| crystal | symmetry | case | theory | remark | result | expt. |
|---|---|---|---|---|---|---|
| triclinic TiGeSi₂N₄O₂ | P1, No. 1 | - | PBE | doubtful | electron effective mass 1.49 m_e | - |
| monoclinic IrRhCo₂ | Cm, No. 8 | +1% uniaxial strain along [010] | PBEsol | - | longest distance from Rh to its first shell of neighbours 2.649 Å; mean transverse strain -0.242 % | - |
| orthorhombic ScTaO₄ | Cmc2₁, No. 36 | +2.4% uniaxial strain along [100] | r²SCAN | - | volume 12.8 Å³/atom | - |
| B2NP | R3m | +1% biaxial strain in the (0001) plane | HSE03 | - | calculated band gap 0.91 eV | - |
| In8Se5S3 | P3m1 | - | PBE+D3(BJ) | - | calculated band gap 0.48 eV | - |
| L10 FeNi | P4/mmm, No. 123 | -2% uniaxial strain along [110] | r²SCAN | - | volume 11.1 Å³/atom | unstrained FeNi (P4/mmm): volume 11.49 Å³/atom (diffraction) |
| rhombohedral ZrCrCSi | R3m, No. 160 | - | PET-OMat-S (machine-learned potential) | without LO-TO splitting | highest zone-center phonon 596 cm-1 | - |
| gamma-Si3N4 | Fd-3m | -0.5% biaxial strain in the (001) plane | r²SCAN | - | calculated band gap 3.88 eV | unstrained Si3N4 (Fd-3m): band gap 4.85 eV (powder, soft X-ray emission and absorption) |